Within r2SCAN+rVV10 shifted to the HSE06 gap, K5NaBr6 (C2/m, no. 12) is found to have a n_∞ of 1.62, an electronic dielectric constant of 2.64, an index of refraction at 589 nm of 1.65, a Δn (long-wavelength limit) of 0.000, a Δn(589 nm) of 0.000 and a V-number of 38.
Within r2SCAN shifted to the HSE06 gap, KUO3Br (Cmcm, no. 63) is found to have a n_∞ of 1.84, an electronic dielectric constant of 3.40, an index of refraction at 589 nm of 1.90, a Δn (long-wavelength limit) of 0.081, a Δn(589 nm) of 0.112 and a V-number of 20.
BaLaCrTiO6 (Pmma, no. 51) was studied in r2SCAN+U shifted to the HSE06 gap, where its n_∞ equals 2.27, its electronic dielectric constant equals 5.15, its index of refraction at 589 nm equals 2.36, its Δn (long-wavelength limit) equals 0.021, its Δn(589 nm) equals 0.035 and its energy at which direct absorption first reaches 1 per micrometre equals 2.98 eV.
Within r2SCAN+rVV10 shifted to the HSE06 gap, ordered Sb2Se2.625S0.375 (P-1, no. 2) is found to have a n_∞ of 3.79, an electronic dielectric constant of 14.3, an index of refraction at 589 nm of 5.14, a Δn (long-wavelength limit) of 0.632, a Δn(589 nm) of 1.502 and an energy at which direct absorption first reaches 1 per micrometre of 1.60 eV.
Within r2SCAN+rVV10 shifted to the HSE06 gap, Nd(NH2SO3)3·2H2O (P-1) is found to have a n_∞ of 1.60, an electronic dielectric constant of 2.57, an index of refraction at 589 nm of 1.62, a Δn (long-wavelength limit) of 0.026, a Δn(589 nm) of 0.027 and a V-number of 76.
Within r2SCAN+rVV10 shifted to the HSE06 gap, AcTeCl (Pnma, no. 62) is found to have a n_∞ of 2.50, an electronic dielectric constant of 6.25, an index of refraction at 589 nm of 2.67, a Δn (long-wavelength limit) of 0.088, a Δn(589 nm) of 0.130 and an energy at which direct absorption first reaches 1 per micrometre of 2.70 eV.
Within r2SCAN shifted to the HSE06 gap, Rb2RhAgH6 (P-3m1, no. 164) is found to have a n_∞ of 1.90, an electronic dielectric constant of 3.61, an index of refraction at 589 nm of 1.98, a Δn (long-wavelength limit) of 0.263, a Δn(589 nm) of 0.348 and a V-number of 14.
K2SbB3O8 (P2_1/c, no. 14) was studied in r2SCAN shifted to the HSE06 gap, where its n_∞ equals 1.63, its electronic dielectric constant equals 2.65, its index of refraction at 589 nm equals 1.64, its Δn (long-wavelength limit) equals 0.051, its Δn(589 nm) equals 0.054 and its V-number equals 63.
TlUSe2Cl (P2_1/m, no. 11) was studied in r2SCAN+rVV10 shifted to the HSE06 gap, where its n_∞ equals 2.36, its electronic dielectric constant equals 5.58, its index of refraction at 589 nm equals 2.53, its Δn (long-wavelength limit) equals 0.304, its Δn(589 nm) equals 0.470 and its energy at which direct absorption first reaches 1 per micrometre equals 2.47 eV.
Within r2SCAN+rVV10 shifted to the HSE06 gap, CaAg2GeSe4 (I222) is found to have a n_∞ of 2.74, an electronic dielectric constant of 7.51, an index of refraction at 589 nm of 3.07, a Δn (long-wavelength limit) of 0.262, a Δn(589 nm) of 0.420 and an energy at which direct absorption first reaches 1 per micrometre of 1.89 eV.
Within r2SCAN+rVV10 shifted to the HSE06 gap, RbLiTcCl6 (P-31c, no. 163) is found to have a n_∞ of 1.80, an electronic dielectric constant of 3.25, an index of refraction at 589 nm of 1.86, a Δn (long-wavelength limit) of 0.017, a Δn(589 nm) of 0.028 and a V-number of 17.
Within r2SCAN+rVV10 shifted to the HSE06 gap, C10H14CrN2NaO8 (C2/c, no. 15) is found to have a n_∞ of 1.63, an electronic dielectric constant of 2.66, an index of refraction at 589 nm of 1.65, a Δn (long-wavelength limit) of 0.090, a Δn(589 nm) of 0.097 and a V-number of 57.
Within r2SCAN shifted to the HSE06 gap, GdSb2O4Cl (P4/mmm) is found to have a n_∞ of 2.33, an electronic dielectric constant of 5.42, an index of refraction at 589 nm of 2.45, a Δn (long-wavelength limit) of 0.108, a Δn(589 nm) of 0.072 and an energy at which direct absorption first reaches 1 per micrometre of 2.52 eV.
CaPbSe2 (P4/mmm, no. 123) was studied in r2SCAN+rVV10 shifted to the HSE06 gap, where its n_∞ equals 3.27, its electronic dielectric constant equals 10.7, its index of refraction at 589 nm equals 4.13, its Δn (long-wavelength limit) equals 0.088, its Δn(589 nm) equals 0.188 and its energy at which direct absorption first reaches 1 per micrometre equals 1.27 eV.
Within r2SCAN shifted to the HSE06 gap, LaYCu2O2Te2 (P4mm) is found to have a n_∞ of 2.74, an electronic dielectric constant of 7.53, an index of refraction at 589 nm of 3.00, a Δn (long-wavelength limit) of 0.048, a Δn(589 nm) of 0.097 and an energy at which direct absorption first reaches 1 per micrometre of 2.44 eV.
Within r2SCAN shifted to the HSE06 gap, Rb3LuF6 (C2/m) is found to have a n_∞ of 1.41, an electronic dielectric constant of 1.99, an index of refraction at 589 nm of 1.41, a Δn (long-wavelength limit) of 0.002, a Δn(589 nm) of 0.002 and a V-number of 110.
Ba2LaWO6 (C2/m) was studied in r2SCAN+U shifted to the HSE06 gap, where its n_∞ equals 2.18, its electronic dielectric constant equals 4.77, its index of refraction at 589 nm equals 2.30, its Δn (long-wavelength limit) equals 0.039, its Δn(589 nm) equals 0.101 and its energy at which direct absorption first reaches 1 per micrometre equals 2.54 eV.
ordered W0.75Mo0.25Se1.5S0.5 (P3m1, no. 156) was studied in r2SCAN+rVV10 shifted to the HSE06 gap, where its n_∞ equals 3.48, its electronic dielectric constant equals 12.1, its index of refraction at 589 nm equals 4.31, its Δn (long-wavelength limit) equals 0.713, its Δn(589 nm) equals 1.484 and its energy at which direct absorption first reaches 1 per micrometre equals 1.85 eV.
C14H15N3S (P-1) was studied in r2SCAN+rVV10 shifted to the HSE06 gap, where its n_∞ equals 1.86, its electronic dielectric constant equals 3.47, its index of refraction at 589 nm equals 1.94, its Δn (long-wavelength limit) equals 0.307, its Δn(589 nm) equals 0.369 and its V-number equals 14.
Within r2SCAN shifted to the HSE06 gap, Zn3Se2S (Cc, no. 9) is found to have a n_∞ of 2.41, an electronic dielectric constant of 5.79, an index of refraction at 589 nm of 2.54, a Δn (long-wavelength limit) of 0.000, a Δn(589 nm) of 0.002 and an energy at which direct absorption first reaches 1 per micrometre of 2.72 eV.
Within r2SCAN+U+rVV10 shifted to the HSE06 gap, Fr2MnBr5 (I4mm) is found to have a n_∞ of 2.02, an electronic dielectric constant of 4.06, an index of refraction at 589 nm of 1.74, a Δn (long-wavelength limit) of 0.262, a Δn(589 nm) of 0.326 and an energy at which direct absorption first reaches 1 per micrometre of 1.60 eV.
SrCaZnSbAs (Cmc21) was studied in r2SCAN+rVV10 shifted to the HSE06 gap, where its n_∞ equals 3.10, its electronic dielectric constant equals 9.58, its index of refraction at 589 nm equals 3.70, its Δn (long-wavelength limit) equals 0.088, its Δn(589 nm) equals 0.289 and its energy at which direct absorption first reaches 1 per micrometre equals 1.50 eV.
Within r2SCAN shifted to the HSE06 gap, KSc(SeO3)2 (P6_3mc, no. 186) is found to have a n_∞ of 1.78, an electronic dielectric constant of 3.18, an index of refraction at 589 nm of 1.81, a Δn (long-wavelength limit) of 0.160, a Δn(589 nm) of 0.172 and a V-number of 38.
KNaYF5 (C2/c, no. 15) was studied in r2SCAN shifted to the HSE06 gap, where its n_∞ equals 1.36, its electronic dielectric constant equals 1.85, its index of refraction at 589 nm equals 1.37, its Δn (long-wavelength limit) equals 0.018, its Δn(589 nm) equals 0.019 and its V-number equals 92.
Within r2SCAN shifted to the HSE06 gap, NaMn(SeO4)2 (C2/m, no. 12) is found to have a n_∞ of 1.80, an electronic dielectric constant of 3.24, an index of refraction at 589 nm of 1.84, a Δn (long-wavelength limit) of 0.053, a Δn(589 nm) of 0.061 and a V-number of 27.
Within r2SCAN shifted to the HSE06 gap, Pb2CuPaS5 (Cmc21) is found to have a n_∞ of 2.88, an electronic dielectric constant of 8.28, an index of refraction at 589 nm of 3.28, a Δn (long-wavelength limit) of 0.227, a Δn(589 nm) of 0.390 and an energy at which direct absorption first reaches 1 per micrometre of 2.16 eV.
Within r2SCAN+U shifted to the HSE06 gap, Fe2O3 (Pna2_1, no. 33) is found to have a n_∞ of 2.27, an electronic dielectric constant of 5.17, an index of refraction at 589 nm of 2.40, a Δn (long-wavelength limit) of 0.037, a Δn(589 nm) of 0.042 and a V-number of 13. In the lab, Fe2O3 (R-3c) shows an electronic permittivity of 7 (single crystal, in the basal plane, infrared reflectivity). In the lab, Fe2O3 (haematite, R-3c) shows a size of the birefringence of 0.28 (at 589 nm). In the lab, Fe2O3 (hematite, R-3c) shows a refractive index of 3.042 (at 589 nm).
Within r2SCAN+rVV10 shifted to the HSE06 gap, C15H15Hf (P63/m) is found to have a n_∞ of 1.93, an electronic dielectric constant of 3.73, an index of refraction at 589 nm of 1.99, a Δn (long-wavelength limit) of 0.001, a Δn(589 nm) of 0.003 and an energy at which direct absorption first reaches 1 per micrometre of 3.20 eV.
Within r2SCAN+rVV10 shifted to the HSE06 gap, Cs3K2AgCl6 (C2/m, no. 12) is found to have a n_∞ of 1.63, an electronic dielectric constant of 2.67, an index of refraction at 589 nm of 1.65, a Δn (long-wavelength limit) of 0.005, a Δn(589 nm) of 0.005 and a V-number of 46.
RbK2Bi (Fm-3m) was studied in r2SCAN shifted to the HSE06 gap with spin–orbit coupling, where its n_∞ equals 2.90, its electronic dielectric constant equals 8.43, its index of refraction at 589 nm equals 3.32, its energy at which direct absorption first reaches 1 per micrometre equals 0.52 eV, its calculated E_onset − E_g equals 0.10 eV and its energy at which direct absorption first reaches 10 per micrometre equals 1.78 eV.
Within r2SCAN+U shifted to the HSE06 gap, Ca4MgNi3Si8O24 (C2, no. 5) is found to have a n_∞ of 1.70, an electronic dielectric constant of 2.89, an index of refraction at 589 nm of 1.72, a Δn (long-wavelength limit) of 0.033, a Δn(589 nm) of 0.034 and a V-number of 68.
ordered CsTe0.5S1.5 (P2_1/c, no. 14) was studied in r2SCAN+rVV10 shifted to the HSE06 gap, where its n_∞ equals 2.04, its electronic dielectric constant equals 4.16, its index of refraction at 589 nm equals 2.14, its Δn (long-wavelength limit) equals 0.097, its Δn(589 nm) equals 0.122 and its V-number equals 13.